First-principles data

When Hg2ZnTe3 (C2) (under uniaxial strain of +0.5% in the [001] direction) is calculated with PET-OMat-S (machine-learned potential), the mean atomic volume is 31.8 Å³ per atom.
In the lab, ZnTe (F-43m) shows a shear modulus of 23.4 GPa, a Young's modulus of 61.1 GPa, a Poisson's ratio of 0.3 (isotropic average of measured elastic constants), a longitudinal speed of sound of 3.8 km/s (298 K) and a Debye temperature of 223 K. When zinc telluride (P6222) is calculated with PET-MAD-S 1.6+D3(BJ) (machine-learned potential), the Voigt–Reuss–Hill shear modulus is 31.32 GPa, the VRH Young's modulus is 79.15 GPa, the Poisson's ratio from the Hill-averaged bulk and shear moduli is 0.264, the longitudinal sound velocity vl (polycrystalline) is 3.934 km s⁻¹, the S-wave velocity of the polycrystalline material is 2.229 km s⁻¹ and the elastic Debye temperature θD is 251.0 K.